{"formula": "cubic STO", "sg": "Pm-3m, #221", "case": "substitutional Ni on the Ti site (Ni_Ti), 25% Ni doping", "xc": "GW (G0W0 from r2SCAN)", "calculated widest gap near the Fermi level [eV]": 1.819, "calculated gap between filled and empty levels [eV]": 1.819, "expt.": "undoped SrTiO3 (perovskite, Pm-3m): band gap = 3.25 eV (indirect)"}
{"formula": "orthorhombic Ba2Sc2O5", "sg": "Pbam, #55", "case": "substitutional Pb on the Ba site (Pb_Ba), 1 of 8 replaced", "xc": "r2SCANh", "calculated widest gap near the Fermi level [eV]": 3.767, "calculated gap between filled and empty levels [eV]": 3.767}
{"formula": "InGaPAs", "sg": "P-4m2", "xc": "DFT (r2SCAN)", "calculated widest gap near the Fermi level [eV]": 0.859, "calculated gap between filled and empty levels [eV]": 0.859}
{"formula": "monoclinic Be3Cd2Zn2Se7", "sg": "Cm, #8", "case": "substitutional As on the Se site (As_Se) (site 2 of 7), 1 of 21 replaced", "xc": "hybrid DFT (HSE06)", "remark": "doubtful: the run may have ended in a false, metastable or unconverged electronic or spin state", "calculated widest gap near the Fermi level [eV]": 2.154}
{"formula": "monoclinic PdSe6Cl2", "sg": "P2_1/c, #14", "xc": "DD-r2SCANH", "calculated widest gap near the Fermi level [eV]": 2.053, "calculated gap between filled and empty levels [eV]": 2.053}
{"formula": "monoclinic Al6NP4As", "sg": "Pm, #6", "xc": "M08-SO", "calculated widest gap near the Fermi level [eV]": 3.101, "calculated gap between filled and empty levels [eV]": 3.101}
{"formula": "monoclinic PbCd5S2Se4", "sg": "Cm, #8", "xc": "hybrid DFT (HSE06)", "calculated widest gap near the Fermi level [eV]": 1.534, "calculated gap between filled and empty levels [eV]": 1.534}
{"formula": "A-lanthana", "case": "substitutional Si on the O site (Si_O) (6-fold site), 11.1% Si doping", "xc": "optB88-vdW", "calculated widest gap near the Fermi level [eV]": 1.167, "calculated gap between filled and empty levels [eV]": 0.000, "expt.": "undoped La2O3 (P-3m1): band gap = 5.4 eV"}
{"formula": "trigonal Bi2STeCl2", "sg": "P3m1, #156", "case": "substitutional Br on the Cl site (Br_Cl) (site 1 of 2), 1 of 8 replaced", "xc": "B3LYP", "calculated widest gap near the Fermi level [eV]": 1.902, "calculated gap between filled and empty levels [eV]": 1.902}
{"formula": "Rb2PdN2O4Cl2", "sg": "Cmce", "case": "S substituting for O, 1 in 16", "xc": "DFT-LDA", "calculated widest gap near the Fermi level [eV]": 1.593, "calculated gap between filled and empty levels [eV]": 1.593}
{"formula": "thortveitite (scandium disilicate)", "case": "substitutional Mn on the Si site (Mn_Si), 1 of 6 replaced", "xc": "RS-DDH", "calculated widest gap near the Fermi level [eV]": 3.952, "calculated gap between filled and empty levels [eV]": 3.952, "net spin moment of the cell [μB]": 3, "largest spin moment on one atom [μB]": 2.750}
{"formula": "zircon-type scandium vanadate", "sg": "I4_1/amd, #141", "case": "substitutional Te on the Sc site (Te_Sc), 1 of 8 replaced", "xc": "hybrid DFT (HSE06)", "calculated widest gap near the Fermi level [eV]": 2.538, "calculated gap between filled and empty levels [eV]": 2.538, "net spin moment of the cell [μB]": 1, "largest spin moment on one atom [μB]": 0.736, "expt.": "undoped ScVO4 (I41/amd): optical gap = 3.49 eV (77 K, lowest band of the luminescence excitation spectrum)"}